Relaxed structures from a DFT study of Bi on As's site in InAs (F-43m); neutral

They can include metastable forms, forms that only their symmetry keeps from distorting, and reference structures, such as a clean host or a free molecule. Many lattices were held, and may come from another functional.

A supercell with the defect (31 As, 1 Bi and 32 In atoms), relaxed in r2SCAN:
64
Lattice="0 12.2627 0 -12.2627 0 0 0 0 12.2627" pbc="T T T"
In -6.128 -0.001 0.001
In -3.072 3.065 0.001
In -0.001 6.135 0
In -9.198 9.191 0.001
Bi -10.729 1.534 1.53
As -4.598 1.534 1.532
As -7.63 4.633 1.537
As -1.565 4.633 1.528
As -10.729 7.665 1.532
As -4.598 7.665 1.532
As -7.63 10.697 1.528
As -1.566 10.697 1.537
In -3.072 0 3.066
In -6.128 3.065 3.067
In -9.198 6.136 3.066
In -3.083 6.147 3.071
In -6.116 9.179 3.071
In -0.001 9.191 3.067
In -0.101 3.165 3.166
In -9.098 12.162 3.167
As -7.63 1.538 4.631
As -1.565 1.529 4.631
As -10.725 4.633 4.631
As -4.599 4.602 4.6
As -7.661 7.664 4.6
As -1.534 7.666 4.6
As -10.734 10.697 4.631
As -4.597 10.728 4.6
In -0.001 -0.001 6.137
In -9.198 3.065 6.137
In -3.083 3.069 6.149
In -6.132 6.131 6.133
In -0.005 6.147 6.149
In -9.193 9.18 6.149
In -3.067 9.196 6.132
In -6.116 12.257 6.148
As -10.729 1.534 7.663
As -4.598 1.533 7.663
As -7.661 4.602 7.663
As -1.535 4.602 7.664
As -10.729 7.665 7.663
As -4.598 7.665 7.663
As -7.661 10.729 7.664
As -1.534 10.728 7.663
In -9.198 0 9.193
In -6.115 3.069 9.181
In -0.001 3.065 9.193
In -9.193 6.147 9.181
In -3.067 6.131 9.198
In -6.132 9.196 9.198
In -0.005 9.179 9.181
In -3.083 12.257 9.181
As -7.63 1.529 10.695
As -1.566 1.538 10.695
As -10.733 4.633 10.695
As -4.597 4.602 10.727
As -7.661 7.666 10.727
As -1.535 7.665 10.727
As -10.725 10.697 10.695
As -4.599 10.728 10.727
In -9.096 3.166 12.163
In -0.102 12.161 12.162
In -6.115 6.147 12.259
In -3.083 9.18 12.26

A supercell with the defect (107 As, 1 Bi and 108 In atoms), relaxed in r2SCAN:
216
Lattice="0 18.3941 0 -18.3941 0 0 0 0 18.3941" pbc="T T T"
In -12.257 0.002 0.002
In -3.072 3.064 0.002
In 0.002 6.137 0.002
In -12.233 6.161 -0.002
In -15.33 15.322 0.002
In -3.095 15.299 -0.001
Bi -16.862 1.532 1.534
As -10.724 1.532 1.533
As -4.605 1.533 1.533
As -13.757 4.638 1.535
As -7.665 4.599 1.533
As -1.574 4.639 1.532
As -16.862 7.67 1.533
As -10.713 7.682 1.539
As -4.617 7.682 1.526
As -13.795 10.73 1.533
As -7.664 10.73 1.533
As -1.534 10.729 1.533
As -16.861 13.789 1.533
As -10.712 13.777 1.526
As -4.616 13.778 1.54
As -13.756 16.82 1.531
As -1.572 16.822 1.536
As -7.664 16.86 1.533
In -3.072 0.003 3.063
In -12.257 3.063 3.064
In -6.133 3.069 3.069
In -15.331 6.137 3.064
In -9.194 6.133 3.068
In -3.096 6.162 3.067
In -12.262 9.2 3.068
In -6.138 9.204 3.069
In -0.003 9.198 3.069
In -15.325 12.261 3.069
In -9.19 12.256 3.069
In -3.066 12.26 3.068
In -18.392 15.322 3.063
In -12.232 15.298 3.067
In -6.134 15.328 3.068
In -9.196 18.391 3.069
In -0.105 3.172 3.171
In -15.223 18.289 3.17
As -13.756 1.534 4.639
As -7.665 1.533 4.6
As -1.572 1.53 4.638
As -16.86 4.639 4.64
As -10.728 4.6 4.6
As -4.603 4.603 4.603
As -13.795 7.666 4.6
As -7.664 7.666 4.602
As -1.538 7.668 4.603
As -16.862 10.729 4.6
As -10.728 10.73 4.602
As -4.601 10.73 4.601
As -13.792 13.792 4.603
As -7.664 13.793 4.601
As -1.534 13.794 4.6
As -16.864 16.822 4.638
As -10.726 16.857 4.603
As -4.6 16.86 4.6
In -18.392 0.003 6.138
In -15.33 3.064 6.137
In -9.194 3.069 6.132
In -12.262 6.133 6.132
In -6.134 6.135 6.134
In -15.325 9.201 6.132
In -9.197 9.198 6.133
In -3.069 9.2 6.134
In -12.26 12.26 6.134
In -6.131 12.263 6.133
In -0.003 12.26 6.132
In -9.194 15.325 6.134
In -3.066 15.328 6.132
In -6.134 18.392 6.132
In -12.232 -0.001 6.162
In -3.095 3.066 6.161
In -0.002 6.162 6.162
In -15.328 15.299 6.161
As -16.861 1.533 7.671
As -10.712 1.54 7.683
As -4.617 1.526 7.682
As -13.795 4.6 7.666
As -7.664 4.601 7.667
As -1.538 4.603 7.668
As -16.854 7.682 7.683
As -10.729 7.665 7.665
As -4.6 7.666 7.666
As -13.793 10.73 7.667
As -7.664 10.73 7.665
As -1.536 10.73 7.666
As -16.868 13.778 7.682
As -10.729 13.794 7.666
As -4.599 13.796 7.664
As -13.792 16.856 7.668
As -7.664 16.858 7.666
As -1.534 16.86 7.666
In -12.262 3.069 9.2
In -6.138 3.069 9.204
In -0.003 3.069 9.199
In -15.325 6.132 9.2
In -9.197 6.134 9.197
In -3.069 6.135 9.199
In -12.26 9.198 9.197
In -6.132 9.198 9.197
In -0.003 9.204 9.204
In -15.325 12.256 9.204
In -9.196 12.263 9.197
In -3.068 12.263 9.197
In -12.259 15.325 9.199
In -6.131 15.326 9.197
In -0.003 15.328 9.2
In -15.325 18.391 9.199
In -9.19 18.391 9.204
In -3.066 18.391 9.2
As -13.795 1.533 10.73
As -7.665 1.533 10.73
As -1.534 1.533 10.73
As -16.861 4.6 10.73
As -10.728 4.601 10.73
As -4.601 4.602 10.73
As -13.792 7.666 10.73
As -7.664 7.666 10.73
As -1.536 7.666 10.73
As -16.861 10.73 10.73
As -10.729 10.73 10.73
As -4.6 10.73 10.73
As -13.793 13.793 10.73
As -7.664 13.794 10.73
As -1.536 13.793 10.73
As -16.861 16.86 10.73
As -10.728 16.858 10.73
As -4.601 16.858 10.73
In -15.325 3.069 12.261
In -9.191 3.069 12.256
In -3.067 3.069 12.259
In -12.259 6.135 12.26
In -6.131 6.134 12.262
In -0.003 6.133 12.259
In -15.325 9.204 12.256
In -9.196 9.198 12.261
In -3.068 9.198 12.262
In -12.26 12.263 12.262
In -6.132 12.262 12.261
In -0.003 12.256 12.256
In -15.325 15.327 12.259
In -9.196 15.326 12.262
In -3.069 15.325 12.26
In -12.262 18.391 12.259
In -6.138 18.391 12.256
In -0.003 18.391 12.261
As -16.861 1.533 13.79
As -10.713 1.526 13.778
As -4.617 1.54 13.778
As -13.791 4.603 13.792
As -7.664 4.601 13.793
As -1.534 4.6 13.794
As -16.868 7.682 13.778
As -10.728 7.666 13.794
As -4.599 7.665 13.795
As -13.792 10.73 13.794
As -7.664 10.73 13.794
As -1.536 10.73 13.794
As -16.854 13.777 13.778
As -10.729 13.795 13.795
As -4.6 13.794 13.794
As -13.795 16.86 13.794
As -7.664 16.858 13.794
As -1.538 16.856 13.792
In -15.331 0.002 15.322
In -3.096 -0.001 15.298
In -12.233 3.067 15.299
In -6.135 3.069 15.327
In 0.002 3.063 15.322
In -9.194 6.135 15.325
In -3.066 6.133 15.327
In -15.327 6.161 15.299
In -12.259 9.2 15.325
In -6.131 9.197 15.325
In -0.003 9.2 15.327
In -15.325 12.259 15.327
In -9.197 12.263 15.326
In -3.069 12.26 15.325
In -12.261 15.328 15.327
In -6.134 15.325 15.325
In -0.001 15.298 15.298
In -9.194 18.391 15.327
As -13.757 1.53 16.822
As -1.573 1.534 16.821
As -16.864 4.638 16.822
As -16.86 16.821 16.821
As -7.664 1.533 16.86
As -10.726 4.603 16.857
As -4.6 4.599 16.86
As -13.791 7.668 16.857
As -7.664 7.666 16.858
As -1.534 7.666 16.86
As -16.861 10.729 16.86
As -10.728 10.73 16.858
As -4.601 10.73 16.858
As -13.795 13.794 16.86
As -7.664 13.793 16.858
As -1.538 13.791 16.857
As -10.728 16.86 16.86
As -4.603 16.856 16.857
In -15.224 3.171 18.289
In -0.105 18.29 18.289
In -9.196 3.069 18.391
In -6.135 6.132 18.391
In -15.325 9.198 18.391
In -9.19 9.204 18.391
In -3.067 9.2 18.391
In -12.262 12.259 18.391
In -6.138 12.256 18.391
In -0.003 12.261 18.391
In -9.194 15.327 18.391
In -6.133 18.391 18.39

A supercell with the defect (31 As, 1 Bi and 32 In atoms), relaxed in HSE06 with r2SCAN's correction to the forces for the k-mesh:
64
Lattice="0 12.2189 0 -12.2189 0 0 0 0 12.2189" pbc="T T T"
In -6.106 -0.001 0.001
In -3.061 3.055 0
In -0.001 6.114 0
In -9.165 9.159 0.001
Bi -10.69 1.528 1.527
As -4.582 1.528 1.526
As -7.604 4.615 1.531
As -1.558 4.614 1.523
As -10.691 7.638 1.526
As -4.581 7.637 1.527
As -7.604 10.66 1.523
As -1.559 10.66 1.531
In -3.06 0 3.055
In -6.105 3.054 3.055
In -9.165 6.114 3.055
In -3.071 6.124 3.059
In -6.094 9.148 3.06
In -0.001 9.159 3.055
In -0.098 3.151 3.153
In -9.068 12.121 3.153
As -7.604 1.532 4.613
As -1.559 1.524 4.614
As -10.687 4.615 4.613
As -4.582 4.585 4.584
As -7.634 7.636 4.584
As -1.529 7.638 4.584
As -10.695 10.66 4.614
As -4.58 10.69 4.584
In -9.165 3.054 6.114
In -3.071 3.058 6.126
In -6.11 6.109 6.11
In -0.004 6.125 6.126
In -9.16 9.147 6.126
In -3.056 9.163 6.11
In -6.094 12.214 6.126
In -0.002 12.217 6.115
As -10.692 1.528 7.636
As -4.581 1.527 7.636
As -7.634 4.585 7.635
As -1.529 4.585 7.637
As -10.691 7.637 7.636
As -4.582 7.637 7.636
As -7.634 10.69 7.637
As -1.529 10.689 7.636
In -6.094 3.057 9.149
In -9.161 6.125 9.15
In -0.004 9.148 9.149
In -3.071 12.214 9.149
In -9.166 0 9.16
In -0.001 3.054 9.16
In -3.056 6.109 9.164
In -6.11 9.163 9.164
As -7.604 1.524 10.659
As -1.559 1.532 10.659
As -10.695 4.615 10.659
As -4.581 4.585 10.688
As -7.634 7.639 10.689
As -1.529 7.637 10.688
As -10.687 10.661 10.659
As -4.582 10.69 10.688
In -9.066 3.152 12.122
In -0.098 12.121 12.123
In -6.094 6.125 12.216
In -3.072 9.148 12.215

A supercell with the defect (31 As, 1 Bi and 32 In atoms), relaxed in PBEsol with r2SCAN's correction to the forces for the k-mesh:
64
Lattice="0 12.2452 0 -12.2452 0 0 0 0 12.2452" pbc="T T T"
In -6.121 -0.001 0.001
In -3.069 3.061 0
In -0.001 6.125 0.001
In -9.186 9.178 0.001
Bi -10.711 1.53 1.527
As -4.593 1.531 1.53
As -7.619 4.627 1.535
As -1.564 4.623 1.525
As -10.715 7.653 1.53
As -4.591 7.653 1.531
As -7.62 10.68 1.526
As -1.562 10.684 1.535
In -3.067 0.001 3.061
In -6.12 3.061 3.062
In -9.185 6.127 3.062
In -3.078 6.137 3.066
In -6.107 9.166 3.068
In 0 9.18 3.061
In -0.099 3.158 3.16
In -9.084 12.144 3.162
As -7.62 1.536 4.625
As -1.563 1.526 4.624
As -10.71 4.624 4.624
As -4.593 4.594 4.594
As -7.651 7.652 4.595
As -1.531 7.654 4.592
As -10.719 10.683 4.624
As -4.59 10.714 4.593
In -0.002 0 6.128
In -9.186 3.06 6.128
In -3.078 3.064 6.139
In -6.122 6.122 6.125
In -0.004 6.138 6.139
In -9.181 9.168 6.14
In -3.061 9.183 6.121
In -6.107 12.24 6.139
As -10.715 1.531 7.654
As -4.591 1.531 7.653
As -7.651 4.594 7.652
As -1.532 4.594 7.653
As -10.714 7.653 7.653
As -4.59 7.654 7.653
As -7.651 10.714 7.654
As -1.533 10.712 7.651
In -9.185 0 9.181
In -6.107 3.065 9.168
In -0.001 3.061 9.181
In -9.179 6.14 9.169
In -3.06 6.123 9.184
In -6.121 9.185 9.183
In -0.006 9.166 9.168
In -3.079 12.239 9.168
As -7.62 1.527 10.681
As -1.565 1.536 10.681
As -10.718 4.626 10.681
As -4.591 4.596 10.711
As -7.65 7.657 10.711
As -1.532 7.654 10.714
As -10.71 10.681 10.681
As -4.592 10.713 10.713
In -9.082 3.164 12.145
In -0.101 12.145 12.144
In -6.107 6.14 12.24
In -3.078 9.168 12.244
